Simulation summary

berndtite (SnS2) [No. 164] was studied in r2SCAN+rVV10, without spin-orbit coupling, over all directions, where its electron effective mass equals 0.46 mₑ. tetragonal Ag2GaBSe4 [No. 82] was studied in HSE06 with spin-orbit coupling where it matters, over all directions, where its electron effective mass equals 0.15 mₑ. orthorhombic AgZnInSe3 [No. 20] was studied in r2SCAN+rVV10, without spin-orbit coupling, over all directions, where its electron effective mass equals 0.10 mₑ. Within HSE06 with spin-orbit coupling where it matters, orthorhombic C2N2 [No. 61] is found to have an electron effective mass of 2.12 mₑ. tetragonal GeSe2 [No. 122] was studied in r2SCAN, where its electron effective mass equals 0.93 mₑ. Mg3ZnS4 [Pmn21] was studied in r2SCAN, where its electron effective mass equals 0.28 mₑ. Within HSE06 with spin-orbit coupling where it matters, over all directions, monoclinic Na2ReBr6 [No. 14] (carriers: electrons) (remark: without spin-orbit coupling) is found to have an electron effective mass of 3.62 mₑ. Within r2SCAN+rVV10, without spin-orbit coupling, over all directions, CaZn2P2 [P-3m1] is found to have an electron effective mass of 0.34 mₑ. monoclinic RbCO2N4 [No. 15] was studied in r2SCAN, where its electron effective mass equals 6.91 mₑ. trigonal CdMn2Cl6 [No. 162] was studied in HSE06 with spin-orbit coupling where it matters (remark: without spin-orbit coupling), where its electron effective mass equals 0.55 mₑ. Within r2SCAN, without spin-orbit coupling, over all directions, Aurivillius-phase BaBi2Nb2O9 is found to have an electron effective mass of 0.46 mₑ. Within HSE06 with spin-orbit coupling where it matters, over all directions, Zn3Al2Te6 [R3] is found to have an electron effective mass of 0.37 mₑ. tetragonal Ag2MgSnS4 [No. 111] was studied in HSE06 with spin-orbit coupling where it matters, over all directions, where its electron effective mass equals 0.24 mₑ. orthorhombic SrPbO3 [Pnma] was studied in r2SCAN, without spin-orbit coupling, over all directions, where its electron effective mass equals 0.60 mₑ. monoclinic Sb2Cl7F3 [No. 5] was studied in HSE06 with spin-orbit coupling where it matters, over all directions, where its electron effective mass equals 0.80 mₑ. Mg3MoO6 [R-3] was studied in r2SCAN, where its electron effective mass equals 3.33 mₑ. Within HSE06 with spin-orbit coupling where it matters, over all directions, tetragonal NbMo2O6 [No. 136] (remark: without spin-orbit coupling) is found to have an electron effective mass of 0.87 mₑ. Within HSE06 with spin-orbit coupling where it matters, over all directions, open-framework Si (Si24) [No. 63] is found to have an electron effective mass of 0.32 mₑ. Measurements on Si (phase not stated) find an electron mass of 0.19 m_e (lowest value of the anisotropic mass). Within HSE06 with spin-orbit coupling where it matters, over all directions, ZnWN2 [P63/mmc] is found to have an electron effective mass of 0.46 mₑ. Within r2SCAN+rVV10, without spin-orbit coupling, over all directions, triclinic Y2MoO3(SeO3)3 [No. 2] is found to have an electron effective mass of 8.10 mₑ. Within r2SCAN, without spin-orbit coupling, over all directions, monoclinic YWN3 [No. 15] is found to have an electron effective mass of 1.83 mₑ. Within HSE06 with spin-orbit coupling where it matters, over all directions, kesterite-type Ag2ZnGeS4 is found to have an electron effective mass of 0.21 mₑ. luzonite-type In3GaAs4 [P-43m] was studied in r2SCAN+rVV10, without spin-orbit coupling, over all directions, where its electron effective mass equals 0.03 mₑ. Measurements on In3GaAs4 (alloy, F-43m) find an electron mass of 0.038 m_e (30 nm, 1.8 K, far-infrared cyclotron resonance). Within HSE06 with spin-orbit coupling where it matters, over all directions, rhombohedral InGeSe [No. 166] is found to have an electron effective mass of 0.09 mₑ.